Calculated properties

Task: estimate the GGA-PBEsol result for hexagonal nickel monoselenide (space group P6_3/mmc, no. 194).
Answer: density of states within about 0.2 eV of the Fermi level 0.632 states/eV per atom and mean Fermi velocity 4.227 10⁵ m/s

Task: estimate the PET-OMat-S (machine-learned potential) result for gallium-site germanium (Ge_Ga) in Cr3Ga (space group Pm-3n, no. 223) (substituted fraction x = 1/8).
Answer: substitution energy -0.61 eV

Task: estimate the DFT-LDA result for Pt3SSe5 (space group P3m1).
Answer: density of states within about 0.4 eV of the Fermi level 0.253 states/eV per atom

Q: What does GGA-PBEsol give for strontium-site silver (Ag_Sr) in strontiofluorite (strontium difluoride) (substituted fraction x = 1/8)?
A: The substitution energy is 9.32 eV.

Task: estimate the GGA-PBEsol result for the (010) surface of Al2AsN (space group Cm) (7.1 Å film).
Answer: surface energy 0.56 J/m2

Task: estimate the GGA-PBEsol result for Sn substituting for Ga (11-fold site) in Pt2Ga3 (space group P-3m1) (5.56% Sn).
Answer: density of states within about 0.4 eV of the Fermi level 0.221 states/eV per atom

Task: estimate the GGA-PBEsol result for a sheet of Ge4H.
Answer: electron affinity 4.11 eV

Q: What does DFT-LDA give for arsenic-site antimony (Sb_As) in aluminium arsenide (substituted fraction x = 1/27)?
A: The calculated widest gap near the Fermi level is 1.389 eV and the calculated gap between filled and empty levels is 1.389 eV.
In experiments on undoped AlAs (F-43m), the band gap is 2.16 eV.

Q: What does r²SCAN give for the Li2GaAlO4 (010) surface (space group C2/m, no. 12) (7.1 Å thick film)?
A: The ionization energy is 6.08 eV.

Q: What does PET-OMat-S (machine-learned potential) give for the (110) surface of InAlSb2 (space group I-42d) (9.0 Å film)?
A: The surface energy is 0.44 J/m2.

Q: What does GGA-PBE give for C54 titanium digermanide (space group Fddd, no. 70) (remark: doubtful: it includes the strain energy of another functional's geometry)?
A: The energy of formation is -0.41 eV/atom.

Task: estimate the revPBE result for the Rb2PdC2 (11-20) surface (space group P-3m1, no. 164) (5.3 Å thick film) (remark: doubtful: it includes the strain energy of another functional's geometry).
Answer: surface energy 0.16 J/m2

Task: estimate the TPSS result for Hf2ZrS6 (space group C2/m).
Answer: hole mass (harmonic mean over directions) 0.640 m_e

Task: estimate the PET-OMAD-S (machine-learned potential) result for ScTaAlGaSi2 (space group C2, no. 5).
Answer: energy of mixing from ScTaGa2Si2 and ScTaAl2Si2 in the C2 structure 5.269 meV/atom

Task: estimate the SCAN result for the aluminium nitride (10-10) surface (8.1 Å thick film) (remark: doubtful: it includes the strain energy of another functional's geometry).
Answer: surface energy 2.41 J/m2

Q: What does PET-OMAD-S (machine-learned potential) give for In2AlGaSb4 (space group I-4, no. 82)?
A: The shear modulus (Hill average) is 22.53 GPa, the Young's modulus (Hill average) is 58.00 GPa, the highest zone-centre vibration of the computed cell is 302.3 cm⁻¹, the energy of mixing from InGaSb2 and InAlSb2 in the I-42d structure is 0.906 meV/atom, the Poisson's ratio (Hill average) is 0.287 and the Vickers hardness (empirical estimate) is 3.402 GPa.